Simulation summary

tetragonal Cl4CuGa (space group I-4); Hartree-Fock; V/N: 36 Å3/atom [experiment: Cl4CuGa (P-42c): volume = 24.90 Å³/atom (288 K, diffraction)]
cubic GaNiPdTi (space group F-43m); r²SCAN+rVV10; V/N: 14 Å3/atom